* orthorhombic BaGd2NiO5 (space group Immm): DFT-HSE06 theoretical smallest direct band-gap energy Eg,dir 3.79 eV
* tetragonal Hf7Sn8NbF48 (space group I4/mmm): r²SCAN0 formation enthalpy -3.39 eV/atom
* tetragonal CdBeSe2 (space group I-42d): r²SCAN+rVV10 modulus of rigidity 29 GPa, E 77 GPa
* pyrochlore Y2Hf2O7 (space group Fd-3m): PBEsol ΔSCF, scaled to measurement estimated energy of the first Ce³⁺ 4f–5d absorption band 3.49 eV
* monoclinic U2C2Se (space group C2/c): r²SCAN+rVV10 net magnetization 0.00 μB/atom
* NaCa3RuO6 (space group R-3c): DFT-r2SCAN modulus of rigidity 63 GPa, E 159 GPa
* W7Mo24Zn (space group Fm-3m): DFT-r2SCAN net magnetization 0.00 μB/atom
* orthorhombic TmPt (space group Pnma): DFT-r2SCAN formation enthalpy -1.44 eV/atom [measured: formation enthalpy = -242 kJ/mol (powder, direct synthesis calorimetry)]
* orthorhombic perovskite NdInO3: DFT-r2SCAN density ρ 7.46 g cm⁻³, energy relative to competing phases -20 meV/atom
* monoclinic Cr2Te4O11 (space group P21/c): r²SCAN+U largest atom-resolved magnetic moment 2.41 μ_B, Js 0.00 T, FM stabilisation energy against the most favourable competing order -2 meV per magnetic atom
* layered perovskite Sr2Nb2O7 (space group Cmc21): DFT-r2SCAN density ρ 5.15 g cm⁻³, energy relative to competing phases -9 meV/atom, cohesive energy 6.50 eV/atom [measured: density = 5.206 g/cm³ (from XRD lattice parameters)]
* rhombohedral ScBr (space group R-3m), no spin: r²SCAN+D4 average volume per atom 26.5 Å³ per atom
* monoclinic Cu2MgSiSe2S2 (space group C2): DD-r²SCANH with spin-orbit coupling theoretical VBM–CBM gap 2.73 eV
* V5GeSi2 (space group I4/mcm), (100) surface: DFT-PBEsol surface energy γ 2.79 J/m^2
* tetragonal HfNi2B2 (space group I4/mmm): DFT-r2SCAN average volume per atom 10.1 Å³ per atom
* tetragonal Sn4SbTe3 (space group I4/mmm): r²SCAN+rVV10 theoretical VBM–CBM gap 0.00 eV